Computed values

Formula & Space group & System & Theory & Remark & net spin moment [μB/atom] & measured \\
\hline
CoNi & P4/nmm & superlattice period 2 + 2 & TM & - & 1.17 & CoNi (alloy, Fm-3m): saturation moment per atom = 1.235 μB (magnetic induction) \\
InCrFBr$_2$ & P4/mmm & - & DFT-PBEsol & - & 0.80 & - \\
TiFe$_2$Ga & P4/mmm & - & DFT-r2SCAN & doubtful: it relaxed to a cell whose proportions differ from the given one's by over 8% & 0.73 & - \\
MgFePd$_2$ & Pmmm & - & DFT (LDA) & not the ground state & 0.83 & - \\